Computed values

compound	symmetry	system	theory	remark	highest zone-center phonon frequency [cm⁻¹]	lab value
NaZnSb	F-43m	-	DFT (PBEsol)	without LO-TO splitting	207	-
L12 Pt$_{3}$Cd	-	under biaxial strain of -1.6% in the (001) plane	DFT (PBEsol)	without LO-TO splitting	201	-
Nb$_{3}$Co$_{2}$Cu intermetallic	P-3m1	-	PET-OMat-S (machine-learned potential)	without LO-TO splitting	249	-
La$_{6}$AsP$_{3}$Se$_{2}$	C2	-	r2SCAN meta-GGA	without LO-TO splitting	257	-
AgCuSb	F-43m	-3% biaxial strain in the (001) plane	r2SCAN meta-GGA	without LO-TO splitting	188	-
CaAuAs (calcium gold arsenide)	P-6m2	uniaxial strain ε = +4.5% along [1-100]	HSE06 hybrid DFT	without LO-TO splitting	180	-
Sc$_{2}$GeSe	R-3m	under +1.12% shear between [0001] and [1-100]	DFT (PBEsol)	without LO-TO splitting	260	-
YScInN$_{3}$ (yttrium scandium indium nitride)	I4mm	-	PET-OMat-S (machine-learned potential)	without LO-TO splitting	567	-
RbAuH$_{2}$I$_{4}$	I222	at the lattice parameters of RbAgH$_{2}$I$_{4}$	MACE-MPA-0 (machine-learned potential)	without LO-TO splitting	859	-
Sn$_{3}$S$_{2}$I$_{2}$	C2/m	-	r2SCAN+rVV10	without LO-TO splitting	242	-
WTiC$_{2}$ (tungsten titanium carbide)	P31m	-	HSE06 hybrid DFT	without LO-TO splitting	832	-
NaSr$_{2}$LaSe$_{4}$ (sodium strontium lanthanum selenide)	P2/m	under biaxial strain of -0.5% in the (001) plane	r2SCAN meta-GGA	without LO-TO splitting	181	-
ZrRhPtAu	Pmmm	-	HSE06 hybrid DFT	without LO-TO splitting	191	-
InGa2AlAs4	I-42m	-	r2SCAN meta-GGA	without LO-TO splitting	366	-
Mn$_{2}$IrIn intermetallic	F-43m	-	HSE06 hybrid DFT	not the ground state; without LO-TO splitting	228	-
Rb$_{3}$CrO$_{3}$F$_{3}$	R3	at the lattice parameters of Rb$_{3}$MoO$_{3}$F$_{3}$	HISS	without LO-TO splitting	999	-
CoPtSe4	P2/m	+1.5% uniaxial strain along [010]	rVV10	without LO-TO splitting	253	-
ordered In$_{0.75}$Ga$_{0.25}$P	Pm	-	DFT (PBEsol)	without LO-TO splitting	350	-
CsSrInBr$_{6}$ (cesium strontium indium bromide)	P312	-	PET-MAD-S 1.6 (machine-learned potential)	without LO-TO splitting	181	-
Ti$_{2}$MoAlN$_{2}$ (titanium molybdenum aluminum nitride)	Imm2	at 12 GPa	r2SCAN meta-GGA	without LO-TO splitting	713	-
Sr4Ta2O9	P63/m	-	HSE06 hybrid DFT	without LO-TO splitting	824	-
Ag$_{2}$CdSiSSe$_{3}$	Cm	-	HSE12	without LO-TO splitting	487	-
CdZn4Se4Te	R3m	-1.6% biaxial strain in the (11-20) plane	SevenNet-l3i5 (machine-learned potential)	without LO-TO splitting	215	-
ordered Mo$_{2}$Si$_{0.25}$Ge$_{0.75}$	P422	-	HSE06 hybrid DFT	without LO-TO splitting	424	-
Heusler Co$_{2}$MnGa	Fm-3m	uniaxial strain ε = +0.8% along [110]	MACE-MPA-0 (machine-learned potential)	without LO-TO splitting	223	Co2MnGa (Fm-3m): highest zone-centre phonon 260 cm⁻¹ (film, room-temperature infrared reflectance and transmittance)
Mg2ZnSe2Te	I-4m2	on the lattice of Cd2ZnSe2Te	r2SCAN meta-GGA	without LO-TO splitting	307	-
AgInSeTe	R3m	-	PET-OMat-S (machine-learned potential)	without LO-TO splitting	214	-
MgLaSn2	P4/mmm	-	optB88-vdW	without LO-TO splitting	183	-
Cd2PdCuP2	P-6m2	-	DFT (PBEsol)	without LO-TO splitting	357	-
HgSn intermetallic	Pm-3m	-	r2SCAN meta-GGA	without LO-TO splitting	63	-
molybdenum monoboride (MoB)	I4$_{1}$/amd	under biaxial strain of +1.6% in the (100) plane	HSE12	without LO-TO splitting	703	-
Mg$_{2}$CdI$_{6}$ (magnesium cadmium iodide)	C2/m	-	r2SCAN+D3(BJ)	without LO-TO splitting	243	-